Simulation summary

Compound	Symmetry	observed	Theory	Result
CaZrO3	R-3c	CaZrO3 (orthorhombic perovskite, Pnma): refractive index = 2.05 (at 589 nm, least principal value)	GGA-PBEsol	wavenumber of the lowest-lying optical phonon at the Brillouin zone centre (negative if imaginary) -141.0 1/cm; mean clamped-ion dielectric constant 4.648; static refractive index n(0) averaged over directions 2.156; birefringence (ne − no) -0.041
N	P42/mnm	N2 (Pa-3): optical gap = 8.5 eV (film, 6 K, VUV absorption)	DD-RSH-CAM	calculated direct gap Eg,dir 14.97 eV